[r2SCAN] SrAuCuGe₂ (#119): calculated band gap Eg = 0.00 eV
[TM] PdSe₂ (#205), -1% strain applied along the [010] axis: mean atomic volume = 19.7 Å³ per atom; vs expt.: unstrained PdSe2 (Pbca): volume 21.20 Å³/atom (diffraction)
[PET-OMat-S (machine-learned potential)] CoPdCu4Zn6 (I4/mmm) (remark: without LO-TO splitting): top zone-centre optical mode = 227 cm^-1
[r2SCAN+rVV10] CaCrCl6 (R-3): mean atomic volume = 23.3 Å³ per atom